Simulation summary

B3As2Sb (space group I-4m2), +1% biaxial strain in the (001) plane
functional: r2SCAN
volume per atom: 15.4 Å3/atom

Rh2Ni3 (space group Immm), -0.5% biaxial strain in the (100) plane
functional: HSE03
volume per atom: 12.5 Å3/atom

Ta4Au (space group I4/m), +2% biaxial strain in the (110) plane
functional: EAM (force field)
volume per atom: 18.6 Å3/atom

Zn6SeSTe4 (space group I222), -0.8% biaxial strain in the (010) plane
functional: HSE06
volume per atom: 23.6 Å3/atom

LaPd4Zn2 (space group I4/mmm)
functional: PET-OMat-S (machine-learned potential)
volume per atom: 17.6 Å3/atom

Ga3AlN2P2 (space group Cmm2)
functional: r2SCAN
volume per atom: 15.3 Å3/atom

AgCd2InS4 (space group I-42m), -4.5% biaxial strain in the (001) plane
functional: PET-OMat-S (machine-learned potential)
volume per atom: 24.9 Å3/atom

BaRh2GeAs (space group I4mm), -1.5% biaxial strain in the (001) plane
functional: PBEsol
volume per atom: 20.6 Å3/atom

WAlO4 (space group C2/m), -1% biaxial strain in the (001) plane
functional: HSE06
volume per atom: 9.7 Å3/atom
experimental value: unstrained WAlO4 (C2/m): volume 9.78 Å³/atom (diffraction)

ZrTi3Ta4Si4 (space group Amm2)
functional: r2SCAN
volume per atom: 17.0 Å3/atom

TiW2Al2 (space group P4/mbm)
functional: LDA
volume per atom: 14.9 Å3/atom

VMoIrRh (space group Pmmm)
functional: HSEsol
volume per atom: 13.6 Å3/atom